compound  space group  system  observed  functional  remark  result
Zr8C4O3  C2/m  -  -  r2SCAN  −3.70 eV and −4.10 eV on other faces  r2SCAN-calculated adsorption energy E_ads for CO -3.867 eV
TaIr5Al4  P4/mmm  (105) face  -  r2SCAN+rVV10  -  specific surface energy 2.60 J m-2
BaGa2I6  R3  -  -  HSE06 with spin-orbit coupling  -  calculated electronic band gap 3.34 eV
tellurite (tellurium(IV) oxide)  -  -  TeO2 (P41212): Young's modulus = 45 GPa; TeO2 (tetragonal, P41212): shear modulus = 20.15 GPa (298 K, Hill average from single-crystal constants, ultrasonic pulse)  r2SCAN+D4  -  shear modulus 19 GPa; Young's modulus 48 GPa
Y3GaN  Pm-3m  -  -  r2SCAN+rVV10  -  V/N 21.1 Å³/atom
Sc8As4Se3  C2/m  (010) surface  -  r2SCAN  -  specific surface energy 0.67 J m-2
BiSbTe2S  R3m  -  -  optB86b-vdW  -  exfoliation energy 22.9 meV/Å^2
CaCu2SnSe4  I-4  -  -  derived from HSE06, and from the study of doping limits (r2SCAN, against HSE06's band edges)  -  energy difference between the n-type and p-type doping limits -0.75 eV
Pd4GaGe  Pnma  (210) face  -  r2SCAN  -  work function φ 4.73 eV
cubic barium titanium oxide  -  (100) face  BaTiO3 (phase not stated): electron affinity = 3.82 eV (conduction band minimum relative to vacuum)  r2SCAN+rVV10  from the mean of two faces 4.0 eV apart; the crystal distorts in a learned potential  semilocal ionisation potential IP = E_vac − E_V 5.04 eV; electron affinity E_ea calculated with a semilocal XC functional 2.85 eV
Ta6CN  P-31c  -  -  r2SCAN  -  density 15.47 g cm⁻³; energy above the convex hull of competing phases 108 meV per atom; cohesive energy 8.07 eV/atom; total DOS at the Fermi energy 0.79 per eV per atom
ordered ZnSn0.5Si0.5P2  I-4  (211) face  -  r2SCAN+rVV10  -  specific surface energy 1.09 J m-2
La4Ti3O12  R-3  (0001) face  -  DD-RSH-CAM, as a correction to r2SCAN+rVV10  -  ionisation energy (DD-RSH-CAM) 6.64 eV; depth of the DD-RSH-CAM conduction band minimum below the vacuum level 1.16 eV
NaCdGe  P21/c  (10-2) face  -  r2SCAN  -  work function φ 2.94 eV
Mg8Sn8BiSb15  C2  -  -  HSEsol  -  magnetization M 0.00 μB/atom
Ga15OsSe40  P1  -  -  r2SCAN+rVV10  the magnetic order is undecided  magnetization M 0.02 μB/atom
Hf3Ir5B2  P4/mbm  -  -  r2SCAN+rVV10  -  magnetization M 0.00 μB/atom
Y4SnN3  P63/mmc  -  -  r2SCAN  -  heat of formation -1.65 eV/atom
Ta4FeP  P4/mcc  -  -  r2SCAN  -  compression modulus 230 GPa
CaLaFeTiO6  Pc  -  -  r2SCAN  -  heat of formation -3.10 eV/atom
HgTeI  C2/m  -  -  r2SCAN+rVV10  -  compression modulus 20 GPa
Ti3ReTc2  P4/mmm  -  -  r2SCAN  -  V/N 14.8 Å³/atom
Ag2SiSe3  Cmc21  temperature: 300  -  PET-OMAD, anharmonic (SCPH), static frequency at 300 K, on a structure that the potential relaxed and DFT didn't  -  static frequency of the lowest Γ-point optical phonon at 300 K from SCPH with a machine-learned potential 19 cm⁻¹
BiPtTe  P213  -  -  r2SCAN  -  shear modulus 38 GPa; Young's modulus 100 GPa
Cr3GaN  P-4m2  -  -  r2SCAN  -  minimum site-exchange energy of two unlike atoms 2.32 eV
orthorhombic palladium diselenide  -  -  -  r2SCAN+rVV10  -  barrier height for layer gliding 8.49 meV/Å^2; interlayer slip barrier (harder-to-shear interface if there are two) 8.49 meV/Å^2
Hf2PtCu  P21/m  -  -  r2SCAN, from the Fermi surface  -  average Drude plasma frequency 3.04 eV
Sr-åkermanite (Sr2MgSi2O7)  P-421m  -  optical gap = 7.0 eV (roughly, between 10 K and room temperature, from the excitation spectra of Eu²⁺)  DD-r2SCANH with spin-orbit coupling  -  calculated electronic band gap 8.44 eV
Zn2FeGaTi2(PO4)6  R3  -  -  r2SCAN+U  -  compression modulus 150 GPa
BiBO3  P21/c  -  -  HSE06  -  calculated electronic band gap 4.37 eV
RbP3O8  P-3  (0001) face  -  r2SCAN  may be polar  specific surface energy 1.56 J m-2
wurtzite zinc telluride  -  (10-10) face  ZnTe (F-43m): surface energy = 0.56 J/m² ((110) face, fracture energy, fracture experiments)  r2SCAN+rVV10  -  specific surface energy 0.40 J m-2